First-principles data

[LAK] BiAgCl4, nanosheet: electron affinity = 4.36 eV
[LDA (VWN)] LiSr (Pm-3m, No. 221) (remark: doubtful: it includes the strain energy of another functional's geometry): enthalpy of mixing ΔH_mix with respect to pure Im-3m strontium and Im-3m lithium = 34.85 meV atom⁻¹
[LDA (VWN)] ZnSn3Te4 (Pm-3m) (remark: doubtful): N(E) within ~0.4 eV of EF = 0.204 states/eV per atom
[r2SCAN] CoMnTaSc (P4mm, No. 99): N(E) within ~0.2 eV of EF = 0.358 states/eV per atom, average electron speed at the Fermi level = 2.884 10⁵ m/s
[PBEsol] L12 Pt3Zn (Pm-3m), neutral Pt-on-Zn antisite, 32-atom cell, Pt-rich: defect formation energy = 0.00 eV
[PBE] Cd5S2Se2Te (100) surface (I-4m2, No. 119), 8.6 Å film: ionisation energy = 5.36 eV
[LDA] Sb4S3Te3 (P-1): calculated energy gap between occupied and unoccupied states = 0.072 eV
[PW91] SbAs (R3m, No. 160): mean atomic volume = 26.6 Å³/atom; vs experimental value: SbAs (R-3m): volume = 25.35 Å³/atom (diffraction)